Computed values

DFT (PBEsol) gives the Gd-Fe compound GdFe2 (Fd-3m, no. 227) (remark: not the ground state) a volume of 15.0 Å³ per atom. PET-MAD-S 1.6 (machine-learned potential) predicts that the cesium gold arsenide Cs2AuAs (Cmcm, no. 63) has a volume of 37.2 Å³ per atom. DFT-LDA gives the copper chromium sulfide Cu2CrS4 (P-42m, no. 111) (biaxial ε_∥ = -2%, (001) plane) a volume of 18.0 Å³ per atom. HSE06 hybrid DFT gives Ca3GeO (Imma) (+1.5% biaxial strain in the (001) plane) a volume of 21.5 Å³ per atom. In the lab, unstrained Ca3GeO (Pm-3m) shows a volume of 21.14 Å³/atom (diffraction). r2SCAN meta-GGA gives the calcium cobalt oxide Ca2Co2O5 (Ima2, no. 46) (remark: not the ground state; doubtful: the cell's symmetry or starting geometry may have kept it from a lower structure) a volume of 11.8 Å³ per atom. When Ca2Co2O5 (Pbcm) is measured, the volume is 12.01 Å³/atom (300 K, diffraction). r2SCAN meta-GGA predicts that the Ti-Fe compound Ti4Fe (I4/m, no. 87) has a volume of 15.3 Å³ per atom. HSE06 hybrid DFT gives K2AuBr2Cl2 (Cmmm, no. 65) a volume of 32.9 Å³ per atom. r2SCAN+D4 predicts that Fr5HBr4 (I4/m) has a volume of 48.4 Å³ per atom. SOGGA predicts that Ru2CoAl4 (R-3m) (+1% uniaxial strain along [11-20]) has a volume of 14.0 Å³ per atom. r2SCAN meta-GGA predicts that the Ru-Ni-Al compound Ru3Ni2Al5 (P4/mmm, no. 123) has a volume of 12.7 Å³ per atom. DFT (PBEsol) predicts that the beryllium cadmium selenide BeCdSe2 (P-4m2, no. 115) has a volume of 22.0 Å³ per atom. DFT (PBEsol) gives the thallium sodium iridium fluoride Tl2NaIrF6 (Fm-3m, no. 225) a volume of 15.4 Å³ per atom. r2SCAN meta-GGA gives the thallium palladium mercury chloride Tl2PdHgCl6 (C2/m, no. 12) a volume of 29.0 Å³ per atom. OFR2 gives the platinum cadmium phosphide Pt5CdP (P4/mmm, no. 123) a volume of 15.6 Å³ per atom. HSE06 hybrid DFT gives the La-Cu-Ag compound LaCu2Ag3 (P6/mmm, no. 191) a volume of 19.6 Å³ per atom. MACE-MPA-0 (machine-learned potential) gives SrSiTeO6 (P-6c2, no. 188) a volume of 13.4 Å³ per atom.